- FeRuBa2O6 (#225): HSE06 hybrid DFT (remark: doubtful) calculated band gap 1.4 eV
- CuPdNi2Mn2 (#107): DFT (PBEsol) calculated band gap 0.0 eV
- GaBi2Zr3 (#63): DFT (PBEsol) calculated band gap 0.0 eV
- β-lithium orthotantalate, P = 2.5 GPa: HSE06 hybrid DFT calculated band gap 6.1 eV; vs observed: Li3TaO4 (C2/c) at ambient pressure: smallest direct gap 4.85 eV (diffuse reflectance)
- NbHf2B6 (#191): HSEsol calculated band gap 0.0 eV
- Mg2BaO3 (#71): SCAN0 calculated band gap 5.8 eV
- Rh4CoCr2V (#139): SOGGA11 calculated band gap 0.0 eV
- C10H10I4N2Zn (#14): CAM-B3LYP calculated band gap 4.8 eV
- PtPdAgGa (P4mm): HSE06 hybrid DFT calculated band gap 0.0 eV
- Pt2AuSn4 (R-3m): HSE06 hybrid DFT calculated band gap 0.0 eV
- GaAlK2S4 (#5), in the unit cell of Rb2AlGaS4: DD-r2SCANH calculated band gap 5.3 eV
- Al3BNP3 (Cm): revM06 calculated band gap 2.4 eV
- Hf8Cr (I4/mmm), on the lattice of Nb8Cr: r2SCAN meta-GGA calculated band gap 0.0 eV
- InBaP (#194), in the unit cell of BaAgP: sX-LDA calculated band gap 0.0 eV
- C7H3ClN2O2 (P-1), +0.8% uniaxial strain along [010]: HSE06+D3 calculated band gap 3.9 eV
- Rb2Na2Li2SbP (Pm): HSE06 hybrid DFT calculated band gap 1.2 eV
- BaSrZrTaO6 (P4/nmm), +1.5% shear strain between [001] and [110]: HSE06 hybrid DFT calculated band gap 0.0 eV
- Ca4PBiS (#107), P = 1 GPa: r2SCAN meta-GGA calculated band gap 1.2 eV
- ordered Sc4.5Al1.5N (#164), P = 16 GPa: TM calculated band gap 0.0 eV
- Cd2WVN4 (P-6m2): DFT-LDA calculated band gap 0.0 eV
- GaIn2SbAs4 (#121), in the unit cell of In2GaAlAs4: HISS+SOC calculated band gap 0.0 eV
- C3H3IN2O3 (#11): r2SCANh calculated band gap 3.7 eV
- PbSnPd6In4 (#12), +0.5% (100) biaxial strain: HSE06 hybrid DFT calculated band gap 0.0 eV
- cadmium metagermanate (#167): HSE06+D3(BJ) calculated band gap 2.8 eV